Calculated properties

1. RbLaCuO$_{3}$ in Imm2, pressure: 6 GPa: DFT-PBEsol lattice parameter a 3.565 Å, b-axis length 3.972 Å, length of lattice vector c 12.21 Å, density ρ 6.452 g/cm3, mean nearest-neighbor separation 2.084 Å, d$_{min}$(La–first shell) 2.215 Å
2. TiTaW$_{2}$Mo$_{4}$ in R-3m, +0.5% equibiaxial strain in (0001): DFT-PBEsol lattice parameter a 4.476 Å, length of lattice vector c 21.72 Å, density ρ 12.96 g/cm3, mean nearest-neighbor separation 2.699 Å, d$_{min}$(Ta–first shell) 2.723 Å, largest Ta–ligand distance in the first coordination shell 2.740 Å
3. Nb$_{5}$Si$_{3}$ in I4/mcm, +1% equibiaxial strain in (001): DFT-PBEsol lattice parameter a 6.611 Å, length of lattice vector c 11.72 Å, density ρ 7.117 g/cm3, mean nearest-neighbor separation 2.567 Å, d$_{min}$(Nb–first shell) 2.591 Å, largest Nb–ligand distance in the first coordination shell 3.226 Å; vs observed: unstrained Nb5Si3 (I4/mcm): a = 10.018, c = 5.072 Å (diffraction), density = 7.16 g/cm³
4. RhB in P6$_{3}$/mmc: DFT-PBEsol lattice parameter a 3.359 Å, length of lattice vector c 4.080 Å, density ρ 9.474 g/cm3, mean nearest-neighbor separation 2.115 Å; vs observed: a = 3.309, c = 4.224 Å (hexagonal)
5. Ba2FeNbO6 in P4/mmm: DFT-PBE lattice parameter a 4.040 Å, length of lattice vector c 8.472 Å, density ρ 6.238 g/cm3, mean nearest-neighbor separation 2.163 Å, d$_{min}$(Nb–first shell) 1.972 Å, largest Nb–ligand distance in the first coordination shell 2.020 Å
6. rock salt NaI, -1% equibiaxial strain in (111): DFT-PBEsol lattice parameter a 6.383 Å, density ρ 3.830 g/cm3, mean nearest-neighbor separation 3.191 Å, d$_{min}$(I–first shell) 3.191 Å, largest I–ligand distance in the first coordination shell 3.191 Å, out-of-plane strain ε$_{⊥}$ for the (111) orientation 0.956 %; vs observed: unstrained NaI (Fm-3m): a = 6.47 Å; unstrained NaI (NaCl type, Fm-3m): density = 3.667 g/cm³ (293 K, X-ray)
7. In$_{2}$Ga$_{4}$Se$_{3}$S$_{3}$, freestanding sheet, uniaxial ε = +3% along the shortest lattice translation: DFT-PBEsol lattice parameter a 3.850 Å, b-axis length 19.31 Å, mean nearest-neighbor separation 2.410 Å, thickness between the outermost atoms 4.920 Å, largest Ga–ligand distance in the first coordination shell 2.603 Å, resulting in-plane strain in the transverse direction -0.760 %
8. NaLaTi2O6 in P4/mmm, -1% biaxial strain in the (110) plane: DFT-r2SCAN lattice parameter a 3.862 Å, length of lattice vector c 7.748 Å, density ρ 5.083 g/cm3, mean nearest-neighbor separation 2.072 Å, d$_{min}$(Na–first shell) 2.707 Å, largest Na–ligand distance in the first coordination shell 2.824 Å
9. LaCuNCl in R3m, pressure: 3 GPa: DFT-PBE lattice parameter a 3.940 Å, length of lattice vector c 20.00 Å, density ρ 4.667 g/cm3, mean nearest-neighbor separation 2.032 Å, d$_{min}$(La–first shell) 2.369 Å, largest La–ligand distance in the first coordination shell 2.369 Å
10. Ag$_{2}$InSn in P3m1: DFT-PBEsol lattice parameter a 3.260 Å, length of lattice vector c 18.15 Å, density ρ 8.934 g/cm3, mean nearest-neighbor separation 2.894 Å, d$_{min}$(Sn–first shell) 2.923 Å, largest Sn–ligand distance in the first coordination shell 3.260 Å
11. TaVS$_{5}$ in I4mm, pressure: 4 GPa: DFT-PBEsol lattice parameter a 6.253 Å, length of lattice vector c 10.29 Å, density ρ 3.235 g/cm3, mean nearest-neighbor separation 2.169 Å, d$_{min}$(V–first shell) 2.100 Å, largest V–ligand distance in the first coordination shell 2.195 Å
12. TaV$_{4}$WC$_{6}$ in P-6, +1.6% equibiaxial strain in (0001): DFT-r2SCAN lattice parameter a 5.090 Å, length of lattice vector c 5.414 Å, density ρ 8.757 g/cm3, mean nearest-neighbor separation 2.155 Å, d$_{min}$(W–first shell) 2.152 Å, largest W–ligand distance in the first coordination shell 2.152 Å
13. LaBiIn$_{2}$O$_{6}$ in P-3m1: DFT-PBEsol lattice parameter a 3.772 Å, length of lattice vector c 12.44 Å, density ρ 7.296 g/cm3, mean nearest-neighbor separation 2.170 Å
14. ordered NaMnAs$_{0.5}$Sb$_{0.5}$ in P4mm: DFT-PBEsol lattice parameter a 4.160 Å, length of lattice vector c 7.246 Å, density ρ 4.669 g/cm3, mean nearest-neighbor separation 2.732 Å, d$_{min}$(Na–first shell) 3.106 Å, largest Na–ligand distance in the first coordination shell 3.631 Å
15. cubic perovskite YAlO$_{3}$: DFT-PBEsol lattice parameter a 3.677 Å, density ρ 5.476 g/cm3, mean nearest-neighbor separation 1.991 Å, shortest interatomic distance involving Al 1.838 Å; vs observed: YAlO3 (Pnma): density = 5.37 g/cm³ (298 K, Ce-activated)
16. GeTiO$_{3}$ in R-3, -2% equibiaxial strain in (0001): rev-vdW-DF2 lattice parameter a 4.910 Å, density ρ 4.050 g/cm3, mean nearest-neighbor separation 1.911 Å, d$_{min}$(O–first shell) 1.899 Å, largest O–ligand distance in the first coordination shell 2.010 Å
17. Sn$_{2}$OH$_{2}$ in C2/m, +1.5% equibiaxial strain in (010): rev-vdW-DF2 lattice parameter a 9.186 Å, b-axis length 7.685 Å, length of lattice vector c 4.952 Å, density ρ 4.872 g/cm3, mean nearest-neighbor separation 2.004 Å, d$_{min}$(Sn–first shell) 1.920 Å
18. AlSb in Pmmn: DFT-PBE lattice parameter a 4.051 Å, b-axis length 5.685 Å, length of lattice vector c 4.136 Å, density ρ 5.187 g/cm3, mean nearest-neighbor separation 2.873 Å; vs observed: AlSb (cubic, F-43m): density = 4.26 g/cm³ (298 K)
19. high-temperature clinoenstatite (MgSiO$_{3}$): DFT-PBE lattice parameter a 9.512 Å, b-axis length 8.940 Å, length of lattice vector c 5.057 Å, density ρ 3.183 g/cm3, mean nearest-neighbor separation 1.714 Å, interaxial angle β in the conventional cell 103.0 degrees; vs observed: MgSiO3 (enstatite, Pbca): density = 3.209 g/cm³ (298 K, given as specific gravity)
20. Li$_{7}$TaO$_{6}$ in R3, +1% equibiaxial strain in (0001): DFT-PBE lattice parameter a 5.628 Å, length of lattice vector c 14.61 Å, density ρ 4.045 g/cm3, mean nearest-neighbor separation 1.950 Å, d$_{min}$(Ta–first shell) 1.999 Å, largest Ta–ligand distance in the first coordination shell 2.052 Å
21. MoNbRu$_{2}$ in I4/mmm: DFT-PBE lattice parameter a 4.045 Å, length of lattice vector c 7.509 Å, density ρ 10.57 g/cm3, mean nearest-neighbor separation 2.759 Å, d$_{min}$(Mo–first shell) 2.759 Å, largest Mo–ligand distance in the first coordination shell 2.860 Å
22. NbNiSi in F-43m, -0.75% equibiaxial strain in (111): DFT (LDA) lattice parameter a 5.553 Å, density ρ 6.969 g/cm3, mean nearest-neighbor separation 2.398 Å, d$_{min}$(Si–first shell) 2.396 Å, largest Si–ligand distance in the first coordination shell 2.430 Å, out-of-plane strain ε$_{⊥}$ for the (111) orientation 0.718 %
23. InSb-I, +2% equibiaxial strain in (111): DFT-PBE lattice parameter a 6.700 Å, density ρ 5.227 g/cm3, mean nearest-neighbor separation 2.878 Å, d$_{min}$(Sb–first shell) 2.878 Å, largest Sb–ligand distance in the first coordination shell 2.909 Å, out-of-plane strain ε$_{⊥}$ for the (111) orientation -1.116 %; vs observed: unstrained InSb (F-43m): a = 6.47 Å (single crystal, 300 K); unstrained InSb (zincblende, F-43m): density = 5.8 g/cm³ (300 K)
24. cotunnite (PbCl$_{2}$): DFT-PBEsol lattice parameter a 7.531 Å, b-axis length 4.477 Å, length of lattice vector c 9.053 Å, density ρ 6.052 g/cm3, mean nearest-neighbor separation 2.844 Å; vs observed: a = 7.608, b = 4.525, c = 9.03 Å (diffraction, on the paper's own axes), density = 5.9 g/cm³ (orthorhombic, 298 K)